Q: What does HSE06 ΔSCF on r2SCAN+rVV10 geometries give for a C atom (bonded to H, 2 C and Mg; one of 6 alike) of intact adsorbed MgCp2 on a-SiO2 functionalized with OH at 4.1 groups/nm² (coverage 0.69 per nm²) (remark: not checked against measurements; one small patch, and a learned potential made the glass; the surface is metastable, as it has a lower form; partly dissociated, with a bond stretched by over 18%)?
A: The chemical shift of the C 1s binding energy against C with H, 2 C and Mg neighbours in magnesocene vapour is -1.16 eV.

Q: What does HSE06 give for the N_i defect in monoclinic hafnia (charge +2, spin 1/2, about C1 symmetry, nucleus: O with 1 N at 1.36 Å and 3 Hf at 2.24 to 2.42 Å, 1.36 Å from the atom with the most spin)?
A: The site-projected net spin of p character (PAW sphere) is 0.081 electrons.

Q: What does harmonic transition-state theory on RPBE//rev-vdW-DF2 give for the step with initial state cyclo[CCCH2CH2CCCH2CH]* and final state CCH2CH2CCCH2CHC* on Ir (111)?
A: The log10 of the forward rate constant in s⁻¹ at 200 °C is 2.8, the log10 of the forward rate constant in s⁻¹ at 300 °C is 4.6, the log10 of the forward rate constant in s⁻¹ at 400 °C is 5.9 and the base-10 logarithm of the reverse reaction rate constant in s⁻¹ at 300 °C is -4.0.

Q: What does PBEsol give for (Mg, Hf)-codoped w-GaN with Mg on 25% and Hf on 25% of cation sites (stress-free, one quasi-random Ga24Mg12Hf12N48 cell) (remark: the same calculation in r2SCAN+rVV10 missed its lab check)?
A: The basal-plane high-frequency permittivity ε_∞,11, 3 ∥ c is 6.09 and the high-frequency dielectric constant parallel to the c axis is 6.37.

Task: estimate the PBEsol result for the Σ85 (760)[001] symmetric tilt grain boundary in fcc Cu (remark: the same calculation in r2SCAN missed its lab check; a lower structure may exist; may depend on the cell's size).
Answer: grain boundary energy per unit area 0.486 J/m^2

Q: What does PBEsol give for gallium-doped wurtzite AlN (50% of cation sites) (stress-free, one quasi-random Al24Ga24N48 cell, uniform polarization reversal through the layered hexagonal structure)?
A: The P_s along c (ΔP/2) is 134.9 μC cm⁻².

In experiments on Au2ZrIn (Fm-3m), a = 6.73 Å (diffraction).
Q: What does PBEsol give for Heusler Au2ZrIn?
A: The cell parameter a is 6.719 Å.

Q: What does RPBE//rev-vdW-DF2 give for Mo(CO)3/β-Mo2N(001) (mixed Mo/N termination) (remark: the same calculation in rev-vdW-DF2 missed its lab check; some starts fell apart, so it may be short-lived)?
A: The E_f (vs. Mo(s), CH4(g), H2O(g), H2(g)) is 5.90 eV.

Q: What does r2SCAN give for a Ga atom (bonded to 4 O; 3.44 Å from the defect) at interstitial H (charge +1; as a hydroxyl; nearest metals Ga at 2.3 Å, Ga at 2.4 Å, Ga at 2.5 Å, Ga at 2.5 Å and Ga at 3.1 Å) in amorphous Ga-Zn oxide (Ga:Zn = 5:1) (remark: such values missed their lab check; a learned potential made the glass)?
A: The ⁷¹Ga quadrupolar coupling constant C_Q is -14.9 MHz and the EFG asymmetry parameter η is 0.63.

Q: What does RPBE ΔSCF on r2SCAN+rVV10 geometries give for a C atom (in C4H10AlO; bonded to H, O and 2 C) of reacted AlMe2(OiPr) (split into C4H10AlO (on Ru) and CH3 (on Ru)) on pristine ruthenium (0001) substrate (coverage 0.99 per nm²) (remark: not checked against measurements; other products may be lower)?
A: The core-level C 1s binding-energy shift (relative to C bonded to H, O and 2 C in gaseous AlMe2(OiPr), after adding the adsorbate-free surface's work function) is -1.00 eV.

Task: estimate the HSE06 result for the Gd_Si defect in 3C-silicon carbide (with the pure elements as reservoirs) (remark: the guest's 4f shell is frozen; not checked against measurements).
Answer: defect formation enthalpy with the Fermi energy at midgap 4.97 eV, preferred defect charge q with the electron chemical potential at mid-gap -1 e, formation energy at the VBM for charge state +1 4.72 eV, formation energy at the VBM for charge state 0 5.08 eV and formation energy at the VBM for charge state -1 6.09 eV

Task: estimate the ωB97X-D3(BJ) result for gaseous In(CF3)2⁻ (singlet, anion of: bis(trifluoromethyl)indium).
Answer: net Hirshfeld charge on the In atom 0.00 e and Hirshfeld charge on each trifluoromethyl ligand -0.50 e

Task: estimate the RPBE//rev-vdW-DF2 result for the reaction CH2CNC* → CH2C* + CN* on Co/Si-terminated CoSi(100).
Answer: barrier height from the adsorbed reactant to the transition state 0.99 eV

Q: What does HSE06 on r2SCAN+rVV10 geometries give for non-polar orthorhombic (Pbcn) HfO2 with Mg on 3.12% of the cation sites and compensating vacancies on 1.56% of the O sites (stress-free, one quasi-random Hf31MgO63 cell) (remark: not checked against measurements)?
A: The ΔE vs. Pca2_1 is 12.5 meV per formula unit.

Task: estimate the PBEsol on HSE06 geometries result for Si on N's site in β-Si3N4 [P63/m] (charge +2, spin 1/2, on the N site with 3 Si at a mean 1.73 Å, about C1 symmetry, nucleus: Si with 3 N at 1.70 to 1.72 Å and 1 Si at 2.22 Å, 2.22 Å from the atom with the most spin).
Answer: net unpaired spin inside the atomic Voronoi polyhedron 0.032 electrons

Q: What does HSE06 on r2SCAN geometries give for 4H-SiC (P63mc) with As on 2.78% of the C sites (1.3×10²¹ cm⁻³) (periodic array of neutral dopants, site beside 4 Si (hexagonal), at the undoped r2SCAN lattice, site symmetry 3m, no spin-orbit coupling) (remark: not checked against measurements; another form is close in energy, and other methods may prefer it)?
A: The folding-corrected band slope dE/dk at the Fermi surface relative to the undoped band's is 1.01, the spectral weight of the band crossing E_F after unfolding is 86 %, the relative As weight in the band's Fermi-surface states is 2.8 % and the projected weight of the undoped band on the atom to be replaced, at the Fermi surface is 0.7 %.